How well do first-principles methods describe Ba2Ni9B6 (R-3c)?

### Volume
| source | value | notes |
|---|---|---|
| DFT-r2SCAN | 12.14 Å³/atom | calculated |
| experiment | 12.41 Å³/atom | diffraction |